Experimentally, unstrained C (Fd-3m) has a volume of 5.67 Å³/atom (303 K, diffraction). According to GFN1-xTB (tight binding), carbon (space group R-3m, #166) (uniaxial [11-20] strain of -1%) has a volume of 8.5 Å³ per atom.

According to revPBE, Sr2HfTiN4 (space group C2/m, #12) (with the lattice vectors of Sr2HfZrN4) has a calculated smallest direct gap of 0.611 eV.